Calculated properties

F2Li2O6SeTe in Cm, No. 8 by rVV10 -> calculated band gap 2.26 eV
Ba3O9Sc2Zr in P-3m1, No. 164, (11-20) biaxial strain, ε = +4.5% by HSEsol+SOC -> calculated band gap 0.00 eV
Co2MgSc2 in Immm, No. 71, under an applied pressure of 1.5 GPa by DFT-HSE06 -> calculated band gap 0.00 eV
CaMoO4 (calcium molybdenum oxide) in Cmcm, No. 63 by DFT-HSE06 -> calculated band gap 5.24 eV; vs measured: CaMoO4 (tetragonal scheelite, I41/a): band gap = 4.5 eV (single crystal, optical absorption)
GeSi5 in I-4m2, No. 119, uniaxial [001] strain of -0.8% by DFT-HSE06 -> calculated band gap 1.02 eV
Ni9In2Sb in P-3m1 by DFT-HSE06 (remark: doubtful: the cell isn't fully relaxed) -> calculated band gap 0.00 eV
PtSi2 in Fm-3m, No. 225 by DFT-PBEsol -> calculated band gap 0.00 eV
CoSiZn in P2_1/m, No. 11, at the lattice parameters of CoAlSi by DFT-PBEsol -> calculated band gap 0.00 eV
anti-ThCr2Si2-type BiGd2O2 by BEEF-vdW -> calculated band gap 0.00 eV
AgC2K in P4/mmm, No. 123, (110) biaxial strain, ε = -0.75% by rMS-RPBEl -> calculated band gap 2.66 eV
H4LiNa3Se4 in P1, No. 1 by DFT (LDA) -> calculated band gap 2.36 eV
Cd2CuTi2Zr in I4/mmm, No. 139, at the lattice parameters of ZrTi2CuIn2 by r2SCAN+D3(BJ)-ATM -> calculated band gap 0.00 eV
CdSnSe2 in P4/mmm by SCAN+rVV10 -> calculated band gap 0.00 eV
MgPb3Se2Te2 in R3m, No. 160 by OFR2 -> calculated band gap 0.64 eV
AuGeSb in P3m1, No. 156 by BEEF-vdW -> calculated band gap 0.00 eV
V (vanadium metal) in Im-3m, No. 229, uniaxial [111] strain of -1.5% by AM05 -> calculated band gap 0.00 eV; vs measured: unstrained V (Im-3m): band gap = 0 eV (a metal, no gap)